Computed values

compound; symmetry; case; functional; remark; result; measured
Cr3CoS4Br4; -; nanosheet, uniaxial ε = +1.2% along the shortest lattice translation; DFT (PBEsol); -; "max. atomic spin moment m_s 2.660 μB; E_strained − E_unstrained 1.201 meV/atom; in-plane uniaxial stress (+ tensile, − compressive) 1.315 N/m"; -
cubic vanadium monoxide; -; keeping the VN lattice; r2SCAN meta-GGA; without LO-TO splitting; maximum zone-center phonon frequency (no LO-TO splitting) 504 1/cm; -
Ca2OF2; Cmmm; 3 GPa; r2SCAN meta-GGA; doubtful; harmonic average of the effective mass of holes over crystal directions 2.608 m₀; -
Pb3As2O8; C2; -; DFT (PBE); doubtful; harmonic average of the effective mass of holes over crystal directions 2.114 m₀; -
MnSe2 (manganese diselenide); Fd-3m; keeping the MnS2 lattice; PBE+rVV10L; -; computed E_gap 0.0 eV; -
Zn2SSe; R3m; +2.25% uniaxial strain along [1-100], other dimensions held; HSE06@PBE; -; computed lowest direct band-gap energy E_dir 2.230 eV; -
A15 V3Ge; -; -; PET-OMAD-S (machine-learned potential); -; cell volume per atom 13 Å³/atom; volume = 13.61 Å³/atom (diffraction)
Mo4SSe5Te2; Pm; -; PBE+D3(BJ); -; cell volume per atom 20 Å³/atom; -
Nb4N3; I4/mmm; on the lattice of W4N3; DFT (PBEsol); -; average DOS within approximately ±0.2 eV of the Fermi level 0.371 states/eV per atom; -
Ba3ZrNb2O9; Cmmm; -; r2SCAN meta-GGA; -; "density ρ 6.524 g/cm³; average nearest-neighbour interatomic distance 2.221 angstrom; unit-cell edge length a 5.845 angstrom; lattice parameter b 17.53 angstrom; unit-cell edge length c 4.139 angstrom; mean distance d_avg of the 5 nearest atoms from the Nb site 2.048 angstrom"; -
CdMg3S2Se2; P3m1; 8 GPa; MACE-MPA-0 (machine-learned potential); -; cell volume per atom 23 Å³/atom; -
Hf2ZrS6; C2/m; -; HSE06@PBE; -; computed lowest direct band-gap energy E_dir 1.921 eV; -
B2 ruthenium monosilicide; -; [001] axis strained uniaxially by -3%; RPBE; without LO-TO splitting; maximum zone-center phonon frequency (no LO-TO splitting) 234 1/cm; -
In2GaSc3N6; Cm; -; DFT (PBEsol); -; computed E_gap 1.7 eV; -
GeSe (germanium selenide); -; nanosheet, biaxial strain ε_∥ = +3%; DFT (PBEsol); -; "average nearest-neighbour interatomic distance 2.497 angstrom; distance between the outermost atomic planes 2.571 angstrom; shortest Se–neighbor distance in the first coordination shell 2.497 angstrom; maximum first-shell Se–neighbour separation r_max 2.681 angstrom"; -
TaSe2; P63/mmc; +1.5% biaxial strain in the (0001) plane; r²SCAN+rVV10; without LO-TO splitting; maximum zone-center phonon frequency (no LO-TO splitting) 257 1/cm; -
InGa7Se4S4; Cm; -; PBE+D3; -; cell volume per atom 24 Å³/atom; -
ordered Ga0.2Sc0.8N; I4/m; keeping the InSc4N5 lattice; DFT (PBEsol); -; "frequency of the lowest Γ-point optical mode (negative values denote imaginary frequencies) 34.19 1/cm; average high-frequency dielectric constant 10.78; isotropically averaged refractive index n(λ → ∞) 3.283"; -
η2-AlCu; -; biaxial ε_∥ = +2.4%, (100) plane; DFT (PBE); doubtful; E_strained − E_unstrained 10.67 meV/atom; -
SnGeSb2S5; R3m; -; rev-vdW-DF2; -; "density ρ 4.575 g/cm³; average nearest-neighbour interatomic distance 2.666 angstrom; unit-cell edge length a 3.892 angstrom; unit-cell edge length c 49.40 angstrom; mean first-shell distance at the S site 2.773 angstrom"; -
Mg3Sn; Pm-3m; -; DFT (PBEsol); -; compression modulus 46 GPa; -
2H-silicon carbide; P6_3mc; biaxial ε_∥ = +1%, (0001) plane; TASK; -; computed E_gap 3.2 eV; unstrained SiC (2H, P63mc): band gap = 3.2 eV
AlP (aluminum phosphide); P6_3/mmc; -; optB88-vdW; -; "C11 134.3 GPa; C12 144.4 GPa; C13 1.65 GPa; C33 16.45 GPa; C44 0.56 GPa"; -
GaAlO3; R32; keeping the InAlO3 lattice; MACE-MPA-0 (machine-learned potential); -; "C44 40.85 GPa; isotropic Poisson ratio (VRH) 0.271; polycrystalline longitudinal sound velocity 6.411 km/s; transverse acoustic velocity v_T in polycrystalline form 3.593 km/s; Θ_D (elastic) 537.9 K"; -